First-principles data

formula	space group	case	functional	theoretical band gap [eV]	expt.
Ni3Fe	-	(111) film, about 8 Å thick	DFT-r2SCAN	0.00	-
marcasite-type RuSb<sub>2</sub>	Pnnm	-	DFT-PBEsol	0.00	band gap = 0.33 eV (electrical transport)
GeSb2Te4	R3m	sheet, 1 layer	DFT-HSE06	0.47	-
orthorhombic C<sub>2</sub>GeO<sub>6</sub>	C222	-	HSE06@PBE	6.44	-
hexagonal MoSeTe	P6<sub>3</sub>mc	atomically thin sheet, 1 layer	optB86b-vdW	1.37	-
trigonal sodium manganese nitride Na<sub>2</sub>MnN<sub>2</sub>	P-3m1	(11-20) facet, 8.9 Å film	DFT-r2SCAN	0.00	-
rhombohedral Cl<sub>3</sub>Cs<sub>2</sub>F<sub>3</sub>Tl<sub>2</sub>	R3m	-	DFT-HSE06	3.22	-
N-phase NaNbO<sub>3</sub>	-	-	HSE06@PBE	4.57	NaNbO3 (perovskite, Pbcm): band gap = 3.3 eV
orthorhombic rubidium mercury oxide Rb<sub>2</sub>HgO<sub>2</sub>	Fmmm	-	DFT-PBE	2.20	-
trigonal Al<sub>2</sub>NP	P3m1	(11-20) facet, 8.7 Å film	BLYP	1.11	-
HfTiNbN3	I4mm	(110) surface, 6.6 Å film	DFT-PBE	0.00	-
monoclinic GeS<sub>2</sub>Se<sub>2</sub>Sn	C2	-	GLLB-SC	2.94	-
monoclinic molybdenum tungsten sulfide MoW<sub>2</sub>S<sub>6</sub>	Cm	atomically thin sheet, 1 layer	HSE06@PBE	2.21	-
orthorhombic intermetallic AgCuAl	Imm2	(010) facet, 4.8 Å film	DFT-PBE	0.00	-
trigonal indium aluminum nitride In<sub>5</sub>AlN<sub>6</sub>	P31m	-	mBJ	1.29	-
monoclinic wolframite NbO<sub>4</sub>Sc	-	-	DFT-PBEsol	3.53	band gap = 4.8 eV (monoclinic wolframite-type, powder, UV-vis diffuse reflectance)
Al3AsP2	Cmc21	-	HSEsol	2.50	-
hexagonal cesium magnesium chloride CsMgCl<sub>3</sub>	P6<sub>3</sub>/mmc	(10-10) facet, 12.5 Å film	DFT-PBEsol	5.15	bulk CsMgCl3 (P63/mmc): band gap = 8.5 eV
LaBi3	Pm-3m	(111) surface, 8.7 Å film	DFT-r2SCAN	0.00	-
cubic B<sub>3</sub>GaP<sub>4</sub>	P-43m	-	DFT-PBEsol	0.28	-
B1 PbS	-	(001) facet, 14.8 Å film	DFT-HSE06	1.24	bulk PbS (Fm-3m): band gap = 0.42 eV (300 K)
tetragonal ordered Zr<sub>0.5</sub>Ti<sub>0.5</sub>O<sub>2</sub>	I-4m2	-	DFT-PBEsol	2.23	Zr0.5Ti0.5O2 (alloy, Pbcn): band gap = 3.65 eV (diffuse reflectance at room temperature)
BiBr3	C2/m	sheet, 1 layer	GLLB-SC	4.94	-
tetragonal CP<sub>4</sub>Zr<sub>4</sub>	I4/mmm	-	DFT-r2SCAN	0.00	-